GaAl4As5 [Imm2], (100) surface, 4.0 Å film
functional: HSE06@PBE
electron affinity χ: 3.45 eV

AuAlSe2 [Pmn2_1, orthorhombic], two-dimensional (2D) nanosheet, 1L nanosheet
functional: SevenNet-0+D3(BJ) (machine-learned potential)
E_form: -0.35 eV/atom

WReO6 [P4/mmm, tetragonal], neutral Re vacancy, 32-site supercell, all Δμ = 0 relative to the elemental phases
functional: PW91
remark: doubtful: it includes the strain energy of another functional's geometry
E_form: 12.44 eV

ordered CuIn0.5Al0.5O2(010) [C2/m, monoclinic], 6.2 Å thick film
functional: WC
E_vac − E_VBM: 4.94 eV

In3Ga3As5Sb [Pm, monoclinic], Ga-site Zn (site 2 of 3), 1 in every 6 substituted
functional: AM05
computed HOMO-LUMO gap: 0.000 eV

ZrTa4C5 [R-3m, rhombohedral]
functional: PET-OMAD-S (machine-learned potential)
elastic stiffness coefficient c44: 209.7 GPa
Poisson's ratio (Voigt–Reuss–Hill average): 0.261
measured: ZrTa4C5 (Fm-3m): Poisson's ratio 0.212 (298 K, about 89% dense)

ordered Cs0.5Rb0.5I(11-20) [R-3m, rhombohedral], 8.1 Å thick film
functional: GGA-PBE
electron affinity χ: 1.83 eV

sodium lanthanum titanate(100) [I-42m, tetragonal], 8.2 Å thick film
functional: GGA-PBE
nearest-neighbor distance averaged over all atoms: 1.997 Å
vertical distance between the film's topmost and bottommost nuclei: 7.441 Å
closest atom–atom distance: 1.775 Å

MnRuP2(001) [P2_1/m, monoclinic], 18.0 Å thick film
functional: GGA-PBEsol
remark: doubtful
average DOS within approximately ±0.2 eV of the Fermi level: 0.767 states/eV per atom

rock-salt aluminum arsenide
functional: RPBE
average volume per atom: 19.0 Å³ per atom
measured: AlAs (F-43m): volume 22.67 Å³/atom (diffraction)

WSn3S8 [R-3m, rhombohedral], neutral native S interstitial, 24-site supercell, all Δμ = 0 relative to the elemental phases
functional: GGA-PBE
E_form: 0.60 eV

ordered GaAs0.5Sb0.5 [P3m1, trigonal], neutral Sb-on-Ga antisite defect (next to 1 As and 3 Sb), 36 atoms per supercell
functional: GGA-PBE
remark: doubtful
net μ_spin per cell: 0.467 μB
maximum atom-resolved spin moment: 0.043 μB

Mo [Im-3m]
functional: r²SCAN
average volume per atom: 15.7 Å³ per atom
measured: volume 15.58 Å³/atom (diffraction)

ordered Si2.5Ge1.5C(100) [I-4m2, tetragonal], 5.4 Å thick film
functional: rev-vdW-DF2
remark: doubtful: it includes the strain energy of another functional's geometry
surface energy σ: 1.22 J/m2

PtPdSe2S2 [Pc, monoclinic], two-dimensional (2D) nanosheet, 2-layer-thick film
functional: LDA
E_vac − E_VBM: 5.25 eV

In3Ga2PAs4 [Imm2], (100) surface, 8.4 Å film
functional: GGA-PBE
surface energy σ: 0.47 J/m2

GaTeCl [Pnnm, orthorhombic], two-dimensional (2D) nanosheet, 2-layer-thick film
functional: PET-OMat-S+D3(BJ) (machine-learned potential)
energy of cleavage: 0.26 J/m2

ordered HfNCl0.5Br0.5 [R3m, rhombohedral], two-dimensional (2D) nanosheet, 2-layer-thick film
functional: r2SCAN+rVV10
remark: doubtful
E_vac − E_VBM: 6.39 eV

Cu3Au-type MnNi3(111), 6.2 Å thick film
functional: GGA-PBE
net magnetic moment μ: 1.38 μB/atom

TlI [Cmcm], sheet, 1 layer
functional: r2SCAN+rVV10
electron affinity χ: 2.22 eV
measured: TlI (Cmcm): electron affinity 3 eV

cadmium metastannate [C2/m, monoclinic], O-site N (next to 3 Cd and 1 Sn), x_N = 5.56%
functional: GGA-PBEsol
remark: doubtful
maximum atom-resolved spin moment: 0.484 μB

CdIn(110) [P4/nmm, tetragonal], 6.7 Å thick film
functional: LDA (VWN)
remark: doubtful: the k-mesh, or the interpolation on it, may be too coarse
average DOS within approximately ±0.2 eV of the Fermi level: 0.401 states/eV per atom

ordered PtSSe0.5Te0.5 [Pm, monoclinic], neutral native Te interstitial, 24-site supercell, all Δμ = 0 relative to the elemental phases
functional: PBE+D3(BJ)
E_form: 2.15 eV

ordered Sn0.5Si0.25Ge0.25O2 [Pm, monoclinic]
functional: GGA-PBE
electron effective mass m*: 0.19 m_e